First-principles data

| formula | space group | system | theory | remark | result | expt. |
|---|---|---|---|---|---|---|
| (111) Al1 Lu2 Ru1 surface | Fm-3m | - | DFT (r2SCAN) | - | surface energy 1.4 J/m² | - |
| VNiB3 | I41/amd | - | DFT (r2SCAN) | - | density 6.03 g/cm³; energy above competing phases -3 meV/atom; cohesive energy 6.15 eV/atom; states at Fermi level 0.38 per eV per atom | - |
| Ca3 N4 | P-1 | no spin | DFT (r2SCAN) | - | formation energy -0.8 eV per atom | - |
| C4 Ru1 Sc3 | Immm | - | DFT-PBEsol | - | volume 11 Å³ per atom | volume = 11.51 Å³/atom (293 K, diffraction) |
| B4 Hf1 Si1 Ta2 | P-6m2 | - | DFT-PBEsol | - | formation energy -0.8 eV per atom | - |
| O9 Ta2 Th2 | C2221 | - | a fit to the RPA's screening (on r²SCAN's bands) | - | inverse range of the screening 1.40 Å⁻¹ | - |
| (001) Ru1 Te1 Zr1 surface | P4/nmm | - | DFT (r2SCAN) | - | work function 4.8 eV | - |
| inverse spinel Mg2SnO4 | Imma | - | DFT (r2SCAN) | - | bulk modulus 147 GPa | - |
| Mo2 Ni6 O17 Sb2 | P-1 | - | r²SCAN+U+rVV10 | - | shear modulus 49 GPa; Young's modulus 123 GPa | - |
| Ca4Ir6O19 | I23 | (100) surface | DFT (r2SCAN) | - | surface energy 1.0 J/m² | - |
| Ag4CuCd7In4Se15I | P1 | - | HSEsol | - | theoretical band gap 0.9 eV | - |
| ScWC2 | I41/amd | - | DFT (r2SCAN) | - | formation energy -0.4 eV per atom | - |
| Cs1 P2 Si3 | C2/m | - | r²SCAN+rVV10 | - | density 3.24 g/cm³; energy above competing phases 21 meV/atom; cohesive energy 4.06 eV/atom | - |
| Ba1 O5 Si1 Ti1 | C2/c | - | hybrid DFT (HSE06) | - | theoretical least direct gap 4.21 eV; density 4.70 g/cm³ | - |
| TiTaAuB | Cmcm | - | DFT (r2SCAN) | - | magnetic moment 0.0 μB per atom | - |
| (31-1) Co1 In1 Te2 surface | C2 | - | r²SCAN+rVV10 | - | surface energy 0.4 J/m² | - |
| Ca3SiO | Pnma | - | r²SCAN+rVV10 | - | density 2.65 g/cm³; energy above competing phases -30 meV/atom; cohesive energy 4.54 eV/atom | - |
| As1 Cs1 Pd2 S1 | Cmcm | - | a learned potential, on a structure that the potential relaxed and DFT didn't | - | volume by a learned potential, on a structure that it relaxed and DFT didn't 23.60 Å³ per atom; formation energy by a learned potential, on a structure that it relaxed and DFT didn't -0.510 eV per atom; energy above rivals by a learned potential, on a structure that it relaxed and DFT didn't 246 meV per atom | - |
| Ti3Sb | Cmme | (110) surface | DFT (r2SCAN) | - | surface energy 1.3 J/m² | - |
| Ge2 Ru1 S14 Sm6 | P21 | - | DFT (r2SCAN) | 4f levels left out | theoretical band gap 1.5 eV | - |
| Sc4 Sr3 Zn10 | P-6m2 | - | DFT-PBEsol | - | magnetic moment 0.0 μB per atom | - |
| LiMnNiSn | F-43m | - | DFT (r2SCAN) | - | magnetic moment 1.0 μB per atom | - |
| Al1 K1 N4 Ti2 | R-3m | - | r²SCAN+rVV10 | - | magnetic moment 0.0 μB per atom | - |
| La2 Se1 Sn1 | R-3m | - | DFT (r2SCAN) | - | volume 33 Å³ per atom | - |